DFT results

- AlInScN₃ (P3m1, No. 156): LDA (VWN) calculated band gap 1.58 eV
- gallium mononitride, uniaxial strain ε = -1% along [0001]: HSE06@PBE calculated band gap 3.25 eV [observed: unstrained GaN (2H, P63mc): band gap 3.39 eV (300 K)]
- aluminium nitride, -2.25% (0001) biaxial strain, out-of-plane dimension fixed: HSE06@PBE calculated band gap 6.11 eV [observed: unstrained AlN (wurtzite, P63mc): band gap 6.2 eV (298 K)]
- diberyllium carbide (Fm-3m, No. 225): GGA-PBEsol calculated band gap 1.08 eV
- ordered AlP₀.₇₅As₀.₂₅ (R3m, No. 160): optB88-vdW calculated band gap 1.52 eV
- GaSc₂N₃ (P-3m1, No. 164): r²SCAN calculated band gap 1.18 eV
- hexagonal lanthanum sesquioxide (P-3m1, No. 164), uniaxial strain ε = -0.5% along [11-20]: GGA-PBE calculated band gap 3.83 eV [observed: unstrained La2O3 (P-3m1): band gap 5.7 eV]
- Rh₃Hf (Pm-3m, No. 221), -2.4% isotropic strain within the (001) plane: GGA-PBE calculated band gap 0.00 eV [observed: unstrained Rh3Hf (Cu3Au type, Pm-3m): band gap 0 eV (a metal, no gap)]
- rock-salt strontium monoselenide: r²SCAN calculated band gap 2.65 eV [observed: optical gap 3.73 eV (NaCl type, 300 K, absorption edge)]
- C (Fd-3m), at 16 GPa: GGA-PBEsol calculated band gap 4.11 eV [observed: C (diamond II, Fd-3m) at ambient pressure: band gap 5.47 eV]
- K4CdAs2 (R-3m): PBE0@PBE calculated band gap 1.86 eV
- lithium iodide (P6₃/mmc, No. 194): HSE calculated band gap 5.27 eV [observed: LiI (Fm-3m): band gap 5.9 eV]
- CsCl-type OsZr: RPBE calculated band gap 0.00 eV [observed: band gap 0 eV (a metal, no gap)]
- zinc silicon nitride (R3m, No. 160), -3% isotropic strain within the (0001) plane: HSE06@PBE calculated band gap 2.24 eV
- WVN₂ (Imm2, No. 44): GGA-PBE calculated band gap 0.00 eV
- B19 IrW (Pmma, No. 51): PBEsol+SOC calculated band gap 0.00 eV
- hcp La (P63/mmc), -2.25% biaxial strain in the (10-10) plane, other dimensions held: PBEsol+SOC calculated band gap 0.00 eV [observed: unstrained La (Fm-3m): band gap 0 eV (a metal, no gap)]
- Ga2AlP2Sb (I-4m2): HSE06@PBE calculated band gap 1.20 eV
- lithium nitrate (R-3c, No. 167): LDA calculated band gap 3.10 eV
- rhombohedral barium metatitanate, +0.5% isotropic strain within the (0001) plane: GW (G0W0 from LDA) calculated band gap 4.00 eV [observed: BaTiO3 (P4mm): band gap 3.2 eV (undoped)]
- sodium azide (R-3m, No. 166): GGA-PBEsol calculated band gap 4.00 eV
- boron nitride (F-43m, No. 216), +2% isotropic strain within the (001) plane: GW (G0W0 from PBE) calculated band gap 5.49 eV [observed: unstrained BN (cubic, F-43m): band gap 6.4 eV]
- ordered Cd₀.₅Mg₀.₅S₀.₅Se₀.₅ (P3m1, No. 156): LDA calculated band gap 1.49 eV
- AlBAs₂ (P-4m2, No. 115): HSE06@PBE calculated band gap 1.31 eV